Within r²SCAN, Sc2ZrS5 (C2/m) is found to have a calculated direct band gap of 1.64 eV.

Within r²SCAN, Sc2SnS5 (Imm2, #44) is found to have a D_calc of 3.31 g/cm^3 and a cohesive energy of 4.77 eV per atom.

Within HSE06+D3, InGaO2 (I4/mcm, #140) is found to have a calculated energy band gap of 1.19 eV.

Within r²SCAN, LiGa4GeO8 (R3m) is found to have a cell volume per atom of 10.2 Å^3/atom.

Within GGA-PBEsol, HfTi2Mo(1 1 0) surface (F-43m, #216) is found to have an electron work function of 4.28 eV.

Within HSE06, Sc2O3 (R-3c, #167) (temperature: 300) is found to have a phonon thermal conductivity in the direction of highest conductivity at room temperature from HSE06 Boltzmann transport calculations of 15.81 W/m-K, an isotopically pure mean κL at room temperature (HSE06, BTE) of 15.79 W/m-K, a 4ph share of the total scattering rate of heat-carrying phonons at room temperature (HSE06 phonon BTE) of 3.5 %, a MFP below which phonons contribute 50% of κ_lat at room temperature (HSE06, BTE) of 49.9 nm, a BTE-calculated a-axis lattice thermal conductivity κL at room temperature at the HSE06 level of 15.77 W/m-K and a phononic thermal conductivity κph parallel to the crystallographic b axis at room temperature from the BTE at the HSE06 level of 15.77 W/m-K. Experiment gives Sc2O3 (Ia-3) a thermal conductivity of 16.5 W/(m K) (295 K).

Within Meep, on r2SCAN, VW2Si6 (I4/mmm) (gap: HSE06, wavelength: 340, period: 100, width: 30, height: 150) is found to have an ER of the wire-grid polarizer (WGP) at 340 nm of 50.7 dB and a transmittance of the wire-grid polariser at a wavelength of 340 nm of 47 %.

Within isotropic Eliashberg theory in r2SCAN, In3S4 (P3m1, #156) is found to have an isotropic Eliashberg Tc (r2SCAN) of 0.5 K.

K2HgCd3Te5 (P-1, #2) was studied in r²SCAN, where its shear elastic modulus equals 7 GPa and its E equals 18 GPa.

Within rev-vdW-DF2, TlMoS2 (P63/mmc, #194) is found to have a magnetic moment of 0.00 μB/atom.

Within r²SCAN, ZnSiO3 (Pbcn, #60) is found to have a calculated energy band gap of 4.13 eV.

Within r2SCAN+rVV10, VS3 (P21/m, #11) is found to have a K0 of 43 GPa.